Simulation summary

S₂Se₃Zn₅ (I4̄m2, #119), +1.5% biaxial strain in the (100) plane
functional: GGA-PBE
m_e*: 0.11 m_e

Ge₂S₈TiZr (Immm, #71)
functional: r²SCAN
density of states within about 0.4 eV of the Fermi energy: 0.157 states/eV per atom

α-Zr (P63/mmc), +2% uniaxial strain along [11-20]
functional: EAM (force field)
mean atomic volume: 23.5 Å3/atom
measured: unstrained Zr (P63/mmc): volume = 23.28 Å³/atom (diffraction)

MoO₆W (Pc, #7), +2.4% shear strain between [001] and [010]
functional: GGA-PBE
calculated bandgap energy: 1.36 eV

zinc-blende FeN (F-43m), at 3 GPa
functional: DFT-LDA
remark: doubtful
mean atomic volume: 8.8 Å3/atom
measured: FeN (F-43m) at ambient pressure: volume = 9.99 Å³/atom (diffraction)

CdLaYO4 (I4mm)
functional: r²SCAN
m_e*: 0.67 m_e

InO₆Sr₂Ta (P4/mmm, #123)
functional: GGA-PBE
remark: doubtful
hole effective mass m_h* harmonically averaged over directions: 0.632 m_e

KNiO₉V₃ (R3, #146)
functional: PBE+U
formation enthalpy: -2.22 eV/atom

La₂P₂TeZn (P6̄m2, #187), -0.75% biaxial strain in the (0001) plane
functional: PET-MAD-S 1.6 (machine-learned potential)
lowest optical phonon frequency at Γ (imaginary shown as negative): 33.15 cm⁻¹

Nb₂O₉SnSr₃ (P3̄m1, #164)
functional: WC
mean atomic volume: 13.3 Å3/atom

MoSb₂W (P3̄m1, #164)
functional: MACE-MPA-0 (machine-learned potential)
formation enthalpy: 0.56 eV/atom

rock-salt PbS, +3.6% uniaxial strain along [111], other dimensions held
functional: GGA-PBE
calculated lowest direct band-gap energy E_dir: 0.573 eV
measured: unstrained PbS (rocksalt, Fm-3m): smallest direct gap = 0.41 eV (300 K, direct)

HfO₇Sr₃Ti (I4mm, #107), -1% biaxial strain in the (110) plane
functional: GGA-PBEsol
calculated bandgap energy: 1.84 eV

CoGe₂Ni₃O₈ (Pmc2₁, #26)
functional: PBE+U
highest spin moment of any atom: 2.730 μ_B

N₂TaV (Imm2, #44), -4.5% uniaxial strain along [010], other dimensions held
functional: GGA-PBEsol
E_strained − E_unstrained: 58.99 meV/atom
longitudinal stress in uniaxial tension (+) or compression (−): -45.30 GPa

Ge₄O₁₆Si₂SnZr (Cm, #8), -1.6% uniaxial strain along [001]
functional: r²SCAN
m_e*: 0.35 m_e

Ga2CO (P3m1)
functional: GGA-PBEsol
mean atomic volume: 12.3 Å3/atom

ZrSiO4 (F222)
functional: GGA-PBE
formation enthalpy: -3.00 eV/atom
measured: ZrSiO4 (phase not stated): formation enthalpy = -2034.7 kJ/mol (298 K)

27R-CSi, +0.8% uniaxial strain along [11-20]
functional: Vashishta (force field)
mean atomic volume: 10.3 Å3/atom
measured: unstrained CSi (27-layer polytype, R3m): volume = 10.34 Å³/atom (diffraction)

CO₄Sn (C2/m, #12)
functional: HSE06@PBE
calculated bandgap energy: 3.23 eV

AlInO₃ (I4/mcm, #140)
functional: HSE06@PBE
calculated lowest direct band-gap energy E_dir: 1.946 eV

Al₃B₃N₅Sb (P3m1, #156)
functional: DFT-LDA
remark: doubtful: it includes the strain energy of another functional's geometry
formation enthalpy: -0.56 eV/atom

CuGeH₁₂N₂O₆ (P1̄, #2)
functional: r²SCAN
m_e*: 3.38 m_e

As₂In₅P₃ (R3m, #160)
functional: GGA-PBE
lowest optical phonon frequency at Γ (imaginary shown as negative): 33.00 cm⁻¹